{"formula": "Zr₄CrN₅ (zirconium chromium nitride)", "sg": "Immm", "case": "(010)-oriented surface, film thickness 4.5 Å", "xc": "HSE06 hybrid DFT", "magnetic moment [μB/atom]": 0.2}
{"formula": "TaRe intermetallic", "sg": "Cmmm", "case": "substitutional scandium on the tantalum site, 1/16 substitution", "xc": "DFT-LDA", "substitution energy [eV]": 0.2}
{"formula": "Si₂CGe", "sg": "P3m1", "case": "substitutional arsenic on the germanium site, 1/9 substitution", "xc": "r2SCAN meta-GGA", "lattice constant a [Å]": 3.460, "lattice constant c [Å]": 5.880, "mean distance from the doped site to its 4 nearest neighbours [Å]": 2.318, "change in volume per atom [%]": 0.225}
{"formula": "B1 scandium monophosphide", "xc": "DFT (PBE)", "volume [Å³/atom]": 19, "observed": "volume = 18.74 Å³/atom (diffraction)"}
{"formula": "Mn₂SbBi (112̄0)", "sg": "P6̄m2", "case": "film thickness 6.3 Å", "xc": "WC", "calculated band gap [eV]": 0.0}
{"formula": "hexagonal-diamond germanium", "case": "neutral germanium self-interstitial, pure-element reservoirs, 48-atom supercell", "xc": "DFT (PBEsol)", "formation energy [eV]": 2.8}
{"formula": "nickeline (nickel monoarsenide)", "sg": "P6₃/mmc", "xc": "DFT (PBE)", "density of states within about 0.2 eV of the Fermi level [states/eV per atom]": 0.598, "mean Fermi velocity [10⁵ m/s]": 5.244}
{"formula": "MgZnSi2O6", "sg": "R3", "xc": "HSE06@PBE", "calculated widest gap near the Fermi level [eV]": 6.604, "calculated gap between filled and empty levels [eV]": 6.604}
{"formula": "1T-TiSe2", "sg": "P-3m1", "xc": "PBE+rVV10L", "calculated band gap [eV]": 0.0, "observed": "band gap = 0.08 eV (1T, normal (undistorted) phase, single crystal, ARPES)"}
{"formula": "MoAsBr", "sg": "R3m", "case": "2D sheet, 2-layer", "xc": "DFT-LDA", "calculated band gap [eV]": 0.0}
{"formula": "CoFe intermetallic", "case": "film with its surfaces parallel to the (100) planes, slab thickness of about 8 Å", "xc": "PBE+rVV10L", "remark": "doubtful", "spin polarisation near the Fermi level [%]": -64.83}
{"formula": "ordered Ni₂Ge₀.₂₅Si₀.₇₅", "sg": "Pm", "case": "neutral vacant silicon site (site 3 of 3), pure-element reservoirs, 24-atom supercell", "xc": "SevenNet-0 (machine-learned potential)", "formation energy [eV]": 2.3}
{"formula": "SbSI", "sg": "Pnma", "case": "Cl substituting for S, 1 in 8", "xc": "MACE-MPA-0+D3(BJ) (machine-learned potential)", "substitution energy [eV]": -0.4}
{"formula": "ZrSi₂N₄", "sg": "Fd3̄m", "xc": "SCAN", "volume [Å³/atom]": 10}
{"formula": "Ta2O5", "sg": "Cmmm", "case": "(010) surface, 6.5 Å film", "xc": "DFT (PBEsol)", "ionization potential [eV]": 5.7}
{"formula": "Ta₃Nb₄VC₅N₃", "sg": "Cm", "xc": "r2SCAN meta-GGA", "density of states within about 0.4 eV of the Fermi level [states/eV per atom]": 0.564, "energy of mixing from Ta3Nb4VN8 and Ta3Nb4VC8 in the Cm structure [meV/atom]": -14.46}